Simulation summary

| compound | space group | case | theory | remark | result | observed |
|---|---|---|---|---|---|---|
| Heusler HfPd2Al | Fm-3m | - | PBEsol | - | DOS near E_F (about ±0.2 eV) 0.583 states/eV per atom; ⟨v_F⟩ 4.679 10⁵ m/s | - |
| Cd3STe2 | I-4m2 | - | PBEsol | without LO-TO splitting | ω_max(Γ) 235 cm⁻¹ | - |
| AsBeLi | P4/nmm, no. 129 | - | GW (G0W0 from PBE) | - | theoretical electronic band gap 1.7 eV | - |
| C4HfNb2Ta | P4/mmm, no. 123 | - | r2SCAN | - | E_form -0.8 eV per atom | - |
| 4H-silver | - | under 7.5 GPa pressure | PBEsol | - | volume per atom 16 A^3/atom | Ag (P63/mmc) at ambient pressure: volume = 18.04 Å³/atom (diffraction) |
| HfZr3N4 | P4/mmm | - | r2SCAN | - | E_form -1.9 eV per atom | - |
| BaPbSe2 | P4/mmm, no. 123 | - | PBE | - | volume per atom 34 A^3/atom | - |
| sodium yttrium sulfide (NaYS2) | R-3m, no. 166 | - | LDA | - | shear modulus (VRH average) 34.67 GPa; E_VRH 85.52 GPa; c11 119.9 GPa; c12 31.60 GPa; c13 29.22 GPa | - |
| hcp rhenium | - | (0001) plane strained biaxially by +1.2% | PET-MAD-S 1.6 (machine-learned potential) | - | strain energy E_s 5.980 meV/atom; average of the two in-plane principal stresses (tension taken as positive) 5.189 GPa | - |
| AgIn | P-3m1, no. 164 | - | PBEsol | - | volume per atom 20 A^3/atom | - |
| indium phosphide (InP) | - | - | PBE | - | volume per atom 26 A^3/atom | volume = 25.27 Å³/atom (diffraction) |
| CaPt5 | P6/mmm, no. 191 | - | r2SCAN | - | E_form -0.6 eV per atom | - |
| dolomite-type CdMgC2O6 | R-3 | - | LDA | - | theoretical lowest direct bandgap 4.728 eV | - |
| gray tin (tin) | - | under 4 GPa pressure | PBE | without LO-TO splitting | ω_max(Γ) 196 cm⁻¹ | Sn (alpha-Sn, diamond structure, Fd-3m): highest zone-centre phonon = 197 cm⁻¹ (film, Raman spectroscopy) |
| AlKSi | F-43m, no. 216 | - | PBEsol | - | volume per atom 25 A^3/atom | - |
| magnesium oxide (MgO) | - | - | LDA | - | bulk modulus B_0 172 GPa | bulk modulus = 160 GPa (NaCl-type cubic, powder, 300 K, synchrotron XRD in diamond-anvil cell) |
| hcp hafnium | P63/mmc, no. 194 | under 1 GPa pressure | PBEsol | - | volumetric change -0.864 % | - |
| wurtzite AlN | P63mc | +4.5% biaxial strain in the (0001) plane | PBEsol | - | bulk modulus B_0 152 GPa | unstrained AlN (wurtzite, P63mc): bulk modulus = 210 GPa (derived from measured elastic constants) |
| GeSi3 | P3m1, no. 156 | -3% equibiaxial strain in (0001), other strain components zero | GW (G0W0 from PBE) | - | theoretical lowest direct bandgap 1.732 eV | - |
| Li | Fm-3m | - | PBE | - | DOS near E_F (about ±0.2 eV) 0.496 states/eV per atom; ⟨v_F⟩ 7.975 10⁵ m/s; shear modulus (VRH average) 5.64 GPa; E_VRH 14.90 GPa; c11 16.40 GPa; c12 12.71 GPa | Li (bcc, Im-3m): shear modulus = 4.3 GPa; Li (phase not stated): Young's modulus = 11.47 GPa (83 K) |
| B1 barium telluride | - | - | PBEsol | - | lattice parameter along the a axis 6.949 Å; ρ 5.244 g/cm^3; avg. NN distance r_NN 3.474 Å | a = 7 Å (cF8), density = 5.13 g/cm³ (298 K) |
| AgLiMgSn | F-43m, no. 216 | - | PET-OMAD-S (machine-learned potential) | - | volume per atom 18 A^3/atom | - |
| GaPPt5 | P4/mmm, no. 123 | - | PBEsol | - | c33 367.9 GPa; c44 69.09 GPa; polycrystalline Poisson's ratio ν (Hill average) 0.359; longitudinal sound velocity v_l (polycrystalline) 4.510 km s⁻¹; transverse wave speed c_T in a polycrystalline solid 2.117 km s⁻¹; Debye temperature (elastic) 288.5 K | - |
| A15 Nb3Si | Pm-3n, no. 223 | - | PBE | - | volume per atom 17 A^3/atom | Nb3Si (Pm-3m): volume = 18.79 Å³/atom (diffraction) |
| YCu | Pm-3m | - | PBEsol | - | bulk modulus B_0 78 GPa | bulk modulus = 70.1 GPa (single crystal, from measured single-crystal elastic constants) |
| AlAsB2P2 | P3m1, no. 156 | - | MACE-MPA-0 (machine-learned potential) | doubtful: it relaxed to a cell whose proportions differ from the given one's by over 8%; without LO-TO splitting | ω_max(Γ) 510 cm⁻¹ | - |
| CoSnV | F-43m, no. 216 | fixed NbCoSn cell | LDA (VWN) | - | max. atomic spin moment m_s 0.000 μ_B | - |
| cubic Sn3Y | - | - | PBEsol | doubtful | DOS near E_F (about ±0.2 eV) 0.485 states/eV per atom | - |
| L12 Ag3In | - | (001) plane strained biaxially by -1.5% | r2SCAN | doubtful: the k-mesh, or the interpolation on it, may be too coarse | lowest zone-center optical phonon frequency (negative if imaginary) 83.02 cm⁻¹ | - |
| w-boron nitride | - | under 2.5 GPa pressure | WC | - | theoretical electronic band gap 5.1 eV | BN (hexagonal (α-BN), P63/mmc) at ambient pressure: band gap = 6.0 eV (approximate) |
| LiN2P | I-42d, no. 122 | - | PET-MAD-S 1.6 (machine-learned potential) | - | volume per atom 9 A^3/atom | volume = 9.31 Å³/atom (diffraction) |
| CuLi2Sb | F-43m, no. 216 | -1% [111] uniaxial strain | GW (G0W0 from PBE) | - | theoretical electronic band gap 0.7 eV | - |